[SevenNet-0+D3(BJ) (machine-learned potential)] caesium silver indium chloride double perovskite (Fm-3m, no. 225): mean atomic volume = 29.2 Å³ per atom [measured: volume = 28.68 Å³/atom (213 K, diffraction)]
[GGA-PBE] W5GeSi9 (Fmm2, no. 42), -1% biaxial strain parallel to (001): maximum first-shell Si–neighbour separation r_max = 2.680 Å, out-of-plane strain ε_⊥ for the (001) orientation = 0.380 %
[GGA-PBEsol] CuIn5O8 (F-43m, no. 216), +1% uniaxial strain parallel to [001]: calculated electronic band gap = 0.00 eV
[GGA-PBEsol] NaMgVO4 (Cmcm, no. 63): hole conductivity effective mass (directional harmonic mean) = 2.616 m₀